DFT results

Formula	Space group	Case	expt.	Method	Remark	Result
HfSnS4	Cmmm	+0.75% (001) biaxial strain	-	MACE-MPA-0 (machine-learned potential)	-	cell volume per atom 23.2 Å³/atom
Fe2CoPt	Cmcm	+1.5% shear strain between [010] and [100]	-	LDA	-	electronic DOS in a window of about ±0.2 eV centered on the Fermi energy 0.873 states/eV per atom; spin polarization near E_F -46.36 %; maximum site-projected spin moment 2.685 Bohr magnetons
MoNbRu2	P4/mmm	-	-	PET-MAD-S 1.6 (machine-learned potential)	without LO-TO splitting	highest phonon wavenumber at q = 0 (without LO–TO splitting) 233 cm^-1
Ga5AlN6	R3	-	-	r²SCAN	-	m_h* (harmonic average over directions) 0.498 m0; polycrystalline shear modulus in the Voigt-Reuss-Hill approximation 116.9 GPa; Young's modulus (Voigt–Reuss–Hill average) 293.5 GPa; C11 369.7 GPa; C12 133.7 GPa
In4Se3S	R3m	-	-	PBE+D3(BJ)	-	cell volume per atom 28.5 Å³/atom
CaTiCd4Sb4	P2/m	+2.4% uniaxial strain along [010]	-	GGA-PBE	-	magnetic moment 0.17 Bohr magnetons per atom
BN	Fmm2	uniaxially strained by -3% along [001]	unstrained BN (h-BN, P63/mmc): band gap 6.1 eV	HSE06@PBE	-	computed band gap 4.83 eV
CaH4ZnO4	-	two-dimensional (2D) nanosheet, biaxial in-plane strain ε = -1%	-	GLLB-SC	-	computed direct gap E_g,dir 7.043 eV
rutile-type MnF2	-	-	volume 13.10 Å³/atom (diffraction)	CHGNet 0.3.0 (machine-learned potential)	-	cell volume per atom 13.7 Å³/atom
Na3In2CoO6	C2/m	-	-	r²SCAN	-	ΔH_f -1.77 eV per atom
ReSSe	R3m	-	-	LDA (VWN)	-	electronic DOS in a window of about ±0.2 eV centered on the Fermi energy 0.676 states/eV per atom; average Fermi velocity 3.606 10⁵ m/s
YAlN2	R-3m	-	-	PET-OMat-S (machine-learned potential)	-	C44 94.45 GPa; ν_H 0.303; polycrystalline longitudinal sound velocity 7.414 km/s; polycrystalline transverse sound velocity 3.939 km/s; Debye temperature from elastic constants 579.8 K
La2Ni8InGa	P-6m2	-	-	GGA-PBEsol	-	theoretical density 8.549 g/cm^3; mean distance to the closest neighbouring atom 2.500 Å; a 5.181 Å; lattice parameter c 7.785 Å; avg. NN distance at the In site (6 neighbors) 2.544 Å
Ta2Ti2CN	Pm	-	-	MACE-MPA-0 (machine-learned potential)	-	lowest optical-branch frequency at the BZ center (negative for an imaginary mode) 73.63 cm^-1
GaP	R-3m	-	-	GFN1-xTB (tight binding)	-	relative energy vs. the sphalerite-type polymorph 151.1 meV/atom
BiInO3	Pnma	+1% (001) biaxial strain	unstrained BiInO3 (Pnma): volume 13.99 Å³/atom (diffraction)	PBE+D3	-	cell volume per atom 14.4 Å³/atom
NiCu2Al	R-3m	-	-	GGA-PBE	doubtful: it includes the strain energy of another functional's geometry	ΔH_f -0.01 eV per atom
Ta2MoLi	Fm-3m	on the lattice of Ta2MoZn	-	GGA-PBE	-	DOS at the Fermi level 0.835 states/eV per atom
GaAlPSb	P3m1	-	-	mBJ	-	computed band gap 0.16 eV
HfTiZr2O8	I-42m	+1.5% (001) biaxial strain	-	PET-OMat-S (machine-learned potential)	-	E_strain 7.250 meV/atom; half-trace of the in-plane stress tensor (compression negative) 6.772 GPa
GdHo2AlO6	Cmc21	-	-	PBE+U	-	cell volume per atom 13.4 Å³/atom
CdBe3Te4	P-43m	-	-	GGA-PBEsol	-	polycrystalline shear modulus in the Voigt-Reuss-Hill approximation 28.12 GPa; Young's modulus (Voigt–Reuss–Hill average) 72.01 GPa; C11 82.09 GPa; C12 40.91 GPa; C44 34.65 GPa
HfN	P63/mmc	pressurized to 10 GPa	-	GGA-PBE	-	electronic DOS in a window of about ±0.2 eV centered on the Fermi energy 0.245 states/eV per atom
In2PAs	Pm	+1% biaxial strain in the (001) plane	-	MS2	-	computed band gap 0.41 eV